Computed values

LiMn2NaS4 [Pmm2, #25], +1% (001) biaxial strain | DFT (PBE) (remark: not the ground state) | density of states within about 0.2 eV of the Fermi level 0.424 states/eV per atom | spin polarisation near the Fermi level 76.09 % | largest spin moment on one atom 3.762 μB | energy relative to the unstrained cell 0.575 meV/atom | mean in-plane stress, positive in tension 0.833 GPa
W2MoTe2SSe3, sheet | DFT (PBE) | lattice constant a 3.374 Å | lattice constant b 17.43 Å | mean distance to the nearest neighbour 2.544 Å | height between the outermost atoms 3.893 Å | shortest distance from Se to its first shell of neighbours 2.538 Å | longest distance from Se to its first shell of neighbours 2.560 Å
AsCd2I [P3m1, #156] | r²SCAN+rVV10 | bulk modulus 29 GPa
AlInTe3 [R-3, #148] | WC | volume 29.7 Å³/atom
MgO3Sn2 [Cmm2, #35] | RPBE (remark: doubtful: it relaxed to a cell whose proportions differ from the given one's by over 8%) | calculated smallest direct gap 2.562 eV
MnFe2Co4Ni5 [Pmmm] | PET-OMat-S (machine-learned potential) | volume 11.1 Å³/atom
PTa [Fm-3m, #225] | optB88-vdW | bulk modulus 181 GPa [observed: PTa (I41md): bulk modulus = 225 GPa (synchrotron XRD in a diamond anvil cell)]
W2Ag [P-3m1] | DFT (PBE) | formation energy 0.56 eV/atom
B4CoFe3 [Pm, #6], +2% uniaxial deformation along [001] | BLYP | magnetic moment 0.46 μB/atom
BiNi2Sn [P-6m2, #187], at 16 GPa | DFT (r2SCAN) | density of states within about 0.4 eV of the Fermi level 0.445 states/eV per atom
O5SnW [Pm, #6], -3.6% uniaxial deformation along [001] | DFT (PBEsol) | hole mass (harmonic mean over directions) 1.997 m_e
Ga2LiPt [Fm-3m, #225] | DFT (PBE) | lattice constant a 6.183 Å | density 9.594 g/cm³ | mean distance to the nearest neighbour 2.677 Å [observed: a = 6.055 Å (diffraction)]
L21 Co2GeZn | DFT (PBE) (remark: without LO-TO splitting) | highest zone-center phonon 236 cm-1
orthorhombic CaO3Ti | revPBE | volume 11.6 Å³/atom [observed: volume = 11.18 Å³/atom (diffraction)]
CdNiPb8 [C222, #21] | revPBE | density of states within about 0.2 eV of the Fermi level 0.593 states/eV per atom
Ba2CaO9Sn3 [P-3m1, #164] | SevenNet-0 (machine-learned potential) | formation energy -2.19 eV/atom
Sc2InN3 [Immm] | DFT (LDA) | calculated smallest direct gap 1.557 eV
AuLiSb [P4222, #93] | r²SCAN+D3(BJ) | density of states within about 0.4 eV of the Fermi level 0.382 states/eV per atom | energy relative to the F-43m order 102.3 meV/atom
Sb2SnTe4, two-dimensional (2D) nanosheet | hybrid DFT (HSE06) | calculated smallest direct gap 1.027 eV
ordered AlP0.5As0.5 [R3m, #160], (11-20)-plane biaxial strain: +2.25%, cell clamped out of plane | HSE06@PBE | calculated band gap 1.99 eV
Mo2O12TeW [P4, #75], -2.25% (100) biaxial strain | PET-OMat-S (machine-learned potential) | energy relative to the unstrained cell 12.93 meV/atom | mean in-plane stress, positive in tension -7.076 GPa
vacancy-ordered double perovskite Cl6Cs2Sn [Fm-3m, #225], -1% (001) biaxial strain | DFT (PBEsol) | volume 30.4 Å³/atom [observed: unstrained Cl6Cs2Sn (Fm-3m): volume = 30.78 Å³/atom (diffraction)]
CGeSn2 [Pmm2, #25] | DFT (PBEsol) | density of states within about 0.2 eV of the Fermi level 0.301 states/eV per atom | mean Fermi velocity 7.353 10⁵ m/s
AgMo4 [Fmmm, #69] | PET-MAD-S 1.6 (machine-learned potential) | volume 16.1 Å³/atom